Simulation summary

Task: estimate the r2SCAN+U result for BaNiRu2O8 (space group C2/m).
Answer: hydrostatic pressure coefficient of the energy gap -56.3 meV/GPa, calculated derivative of the band gap with respect to ln V 1.87 eV, calculated aV (lowest direct gap) 1.87 eV, slope of ln(magnetic moment) vs. ln(volume) 0.14 and bulk modulus 33.1 GPa

Q: What does r2SCAN meta-GGA give for TaLaBa2O6 (space group R-3, #148)?
A: The hydrostatic pressure coefficient of the energy gap is 12.8 meV/GPa, the calculated derivative of the band gap with respect to ln V is -1.67 eV, the calculated aV (lowest direct gap) is -3.20 eV and the bulk modulus is 131 GPa.

Q: What does r2SCAN+rVV10 give for C8H13NO5S (space group Cmc2_1, #36)?
A: The hydrostatic pressure coefficient of the energy gap is -113 meV/GPa, the calculated derivative of the band gap with respect to ln V is 1.50 eV, the calculated aV (lowest direct gap) is 1.27 eV and the bulk modulus is 13.3 GPa.

Q: What does r2SCAN meta-GGA give for SrLu2O4 (space group Cmcm)?
A: The hydrostatic pressure coefficient of the energy gap is -21.7 meV/GPa, the calculated derivative of the band gap with respect to ln V is 3.02 eV, the calculated aV (lowest direct gap) is 2.88 eV and the bulk modulus is 139 GPa.

Q: What does r2SCAN meta-GGA give for La2NHTe (space group I-4m2)?
A: The hydrostatic pressure coefficient of the energy gap is -26.3 meV/GPa, the calculated derivative of the band gap with respect to ln V is 1.74 eV, the calculated aV (lowest direct gap) is 0.59 eV and the bulk modulus is 66.1 GPa.

Q: What does r2SCAN+rVV10 give for CrO3 (space group Ama2)?
A: The hydrostatic pressure coefficient of the energy gap is -101 meV/GPa, the calculated derivative of the band gap with respect to ln V is 1.97 eV, the calculated aV (lowest direct gap) is 1.98 eV and the bulk modulus is 19.5 GPa.

Task: estimate the r2SCAN+rVV10 result for hydronium hydrogen sulfate (space group P2_1/c, #14).
Answer: hydrostatic pressure coefficient of the energy gap 100 meV/GPa, calculated derivative of the band gap with respect to ln V -2.05 eV, calculated aV (lowest direct gap) -2.05 eV and bulk modulus 20.5 GPa

Q: What does r2SCAN+U give for Fe4NiZnO8 (space group R3m, #160)?
A: The hydrostatic pressure coefficient of the energy gap is -9.6 meV/GPa, the calculated derivative of the band gap with respect to ln V is 1.83 eV, the calculated aV (lowest direct gap) is -0.22 eV, the slope of ln(magnetic moment) vs. ln(volume) is 0.08 and the bulk modulus is 191 GPa.

Q: What does r2SCAN+rVV10 give for ordered ZnTe0.25Se0.75 (space group R3m, #160)?
A: The hydrostatic pressure coefficient of the energy gap is 44.1 meV/GPa, the calculated derivative of the band gap with respect to ln V is -2.77 eV, the calculated aV (lowest direct gap) is -2.77 eV and the bulk modulus is 62.9 GPa.

Task: estimate the r2SCAN meta-GGA result for K3PbIrO6 (space group R-3c).
Answer: hydrostatic pressure coefficient of the energy gap -11.2 meV/GPa, calculated derivative of the band gap with respect to ln V 0.53 eV, calculated aV (lowest direct gap) 0.42 eV, slope of ln(magnetic moment) vs. ln(volume) 0.22 and bulk modulus 47.0 GPa

Q: What does r2SCAN+rVV10 give for ErKS2 (space group R-3m, #166) (remark: 4f levels left out)?
A: The hydrostatic pressure coefficient of the energy gap is -46.3 meV/GPa, the calculated derivative of the band gap with respect to ln V is 2.38 eV, the calculated aV (lowest direct gap) is 2.34 eV and the bulk modulus is 51.4 GPa.

Q: What does r2SCAN meta-GGA give for NbAgF6 (space group R-3, #148)?
A: The hydrostatic pressure coefficient of the energy gap is -90.9 meV/GPa, the calculated derivative of the band gap with respect to ln V is 0.98 eV, the calculated aV (lowest direct gap) is 0.88 eV and the bulk modulus is 10.8 GPa.

Q: What does r2SCAN+U+rVV10 give for NiS2O8 (space group C2/m, #12)?
A: The hydrostatic pressure coefficient of the energy gap is 127 meV/GPa, the calculated derivative of the band gap with respect to ln V is -1.91 eV, the calculated aV (lowest direct gap) is -2.53 eV, the slope of ln(magnetic moment) vs. ln(volume) is 3.66 and the bulk modulus is 15.0 GPa.

Task: estimate the r2SCAN meta-GGA result for AuCuF4 (space group P-1, #2).
Answer: hydrostatic pressure coefficient of the energy gap 6.3 meV/GPa, calculated derivative of the band gap with respect to ln V -0.18 eV, calculated aV (lowest direct gap) 0.39 eV, slope of ln(magnetic moment) vs. ln(volume) 0.01 and bulk modulus 28.5 GPa

Task: estimate the r2SCAN meta-GGA result for monoclinic scandium sesquioxide.
Answer: hydrostatic pressure coefficient of the energy gap 7.9 meV/GPa, calculated derivative of the band gap with respect to ln V -1.48 eV, calculated aV (lowest direct gap) -2.09 eV and bulk modulus 188 GPa
As measured, Sc2O3 (Ia-3) has a bulk modulus of 189 GPa (powder, equation of state).

Task: estimate the r2SCAN meta-GGA result for gadolinium orthoniobate (space group P2/c, #13).
Answer: hydrostatic pressure coefficient of the energy gap 5.9 meV/GPa, calculated derivative of the band gap with respect to ln V -0.93 eV, calculated aV (lowest direct gap) -1.39 eV, slope of ln(magnetic moment) vs. ln(volume) 0.02 and bulk modulus 157 GPa
Experiment gives GdNbO4 (C2/c) a bulk modulus of 164 GPa (powder, high-pressure X-ray diffraction).